Within B3LYP, HfTiO4 (space group #115) is found to have a computed energy gap of 4.1 eV. Measurements on HfTiO4 (orthorhombic, Pbcn) find an optical gap of 3.42 eV (film, annealed, indirect allowed transition, XPS Hf:Ti 0.38:0.62, optical absorption).

Within PBEsol, Pb11Bi (space group #25) (uniaxial strain ∥ [001]: -0.8%) (remark: doubtful: the k-mesh, or the interpolation on it, may be too coarse) is found to have an a of 3.489 Å, a b-axis length of 17.11 Å, a length of lattice vector c of 5.964 Å, an avg. NN distance r_NN of 3.449 Å, a d_min(Bi–first shell) of 3.450 Å and a distance from bismuth to the furthest atom in its first coordination sphere of 3.583 Å.

Within PBE, BiRuO3 (space group #161) is found to have a DOS within ~0.2 eV of E_F of 0.695 states/eV per atom.

Within r²SCAN, NbSiC2 (space group #186) is found to have a softest optical mode frequency at q = 0 (negative if unstable) of 91.09 1/cm.

Within MACE-MPA-0 (machine-learned potential), RuNiGe4 (space group #166) is found to have a softest optical mode frequency at q = 0 (negative if unstable) of 54.54 1/cm.

Au2Ag3In5Bi2 (space group #8) was studied in PBEsol, where its density equals 10.22 g cm⁻³, its avg. NN distance r_NN equals 2.832 Å, its a equals 11.52 Å, its b-axis length equals 4.246 Å, its length of lattice vector c equals 12.32 Å and its cell angle beta (conventional cell) equals 112.7 °.

Within LDA, GeSn2 (space group #119) is found to have a formation energy per atom of 0.0 eV/atom.

An ultrathin sheet of GeBiSbTe4 was studied in PBEsol, where its conduction-band effective mass equals 0.11 mₑ.

Within r2SCAN+D3(BJ), CuAu-type InGaP2 is found to have a computed energy gap of 1.2 eV. Experimentally, InGaP2 (phase not stated) has a band gap of 1.8 eV.

HgS (space group P63mc) was studied in PBE, where its mean atomic volume equals 27 Å3/atom. As measured, HgS (F-43m) has a volume of 25.05 Å³/atom (diffraction).

Within SevenNet-l3i5 (machine-learned potential), LiInS2 (space group #156) is found to have a formation energy per atom of -0.7 eV/atom.

fcc Cu was studied in TPSS, where its DOS within ~0.2 eV of E_F equals 0.293 states/eV per atom, its Fermi-surface average of v_F equals 11.10 10⁵ m/s, its shear modulus (VRH average) equals 62.14 GPa, its E_VRH equals 165.9 GPa, its C11 equals 208.7 GPa and its C12 equals 147.4 GPa. Experiment gives it a shear modulus of 46 GPa (fcc), a Young's modulus of 117 GPa (bulk material), a C11 of 168.3 GPa (single crystal, 298 K) and a C12 of 121 GPa (fcc, single crystal).

β-GaS (space group P63/mmc) was studied in rev-vdW-DF2, where its computed energy gap equals 1.5 eV. Experiment gives it a band gap of 2.5 eV.

Within HSE06, ZrS2 (space group #164) is found to have a computed E_g^dir of 2.271 eV.

Si3C2Ge (space group #156) (under 6 GPa) was studied in GFN1-xTB (tight binding), where its mean atomic volume equals 14 Å3/atom.

Pd8Ge3Si (space group Pmm2) (at 8 GPa) was studied in MACE-MPA-0 (machine-learned potential), where its mean atomic volume equals 14 Å3/atom.

Within PBEsol, Ta2NbN3 (space group P-6) is found to have a formation energy per atom of -1.4 eV/atom.

Within MACE-MPA-0 (machine-learned potential), SnGeSi2O8 (space group P3) (+2.4% biaxial strain in the (0001) plane) is found to have a mean atomic volume of 19 Å3/atom.

Ni4N (space group #221) was studied in PET-OMat-S (machine-learned potential), where its mean atomic volume equals 10 Å3/atom.

Within Buckingham (force field), bronze-phase TiO2 (+3% biaxial strain in (001), no Poisson relaxation) is found to have a strain energy of 25.88 meV atom⁻¹ and a mean in-plane normal stress in the tension-positive convention of 10.56 GPa.

Si2GeO6 (space group #21) ((001) in-plane biaxial strain of +1%) was studied in r²SCAN, where its strain energy equals 0.906 meV atom⁻¹ and its mean in-plane normal stress in the tension-positive convention equals 1.222 GPa.

Within WC, Ir4SiGe (space group #187) (remark: doubtful: it includes the strain energy of another functional's geometry) is found to have a formation energy per atom of -0.2 eV/atom.

Within EAM (force field), FePt2Ni9 (space group #123) ((110) in-plane biaxial strain of +3%) is found to have a strain energy of 19.19 meV atom⁻¹ and a mean in-plane normal stress in the tension-positive convention of 8.657 GPa.

Within HSE06, BiScO3 (space group #167) is found to have a computed energy gap of 3.0 eV.

Within MACE-MPA-0 (machine-learned potential), MnCu5 (space group P2/m) (+2.25% uniaxial strain along [001], other dimensions held) is found to have a strain energy of 4.414 meV atom⁻¹ and a uniaxial tensile stress (negative in compression) of 4.924 GPa.

Within PBE, simple cubic Sn is found to have a DOS within ~0.4 eV of E_F of 0.582 states/eV per atom and a maximum zone-centre vibrational frequency of the computational cell of 107.8 1/cm.

Within PBEsol, Hf3SnO8 (space group #121) is found to have a reciprocal of the direction-averaged inverse hole effective mass of 1.496 mₑ.

Within PBEsol, GaAlO3 (space group #8) ((001) in-plane biaxial strain of -4.5%) is found to have a mean atomic volume of 9 Å3/atom.

Within PBE, TaVN2 (space group #123) is found to have a mean atomic volume of 10 Å3/atom.

Within PBE, SiGe3 (space group #186) is found to have a density of 4.477 g cm⁻³, an avg. NN distance r_NN of 2.448 Å, an a of 4.002 Å, a length of lattice vector c of 13.15 Å and a Si-site bond length averaged over the 4 nearest neighbours of 2.442 Å.

GaAlSe3 (space group #8) was studied in PBE+D3 (remark: doubtful: it includes the strain energy of another functional's geometry), where its formation energy per atom equals -0.6 eV/atom.

Within PBEsol, CdSn3Te4 (space group #215) (remark: without LO-TO splitting) is found to have a maximum zone-center phonon frequency (no LO-TO splitting) of 121 1/cm.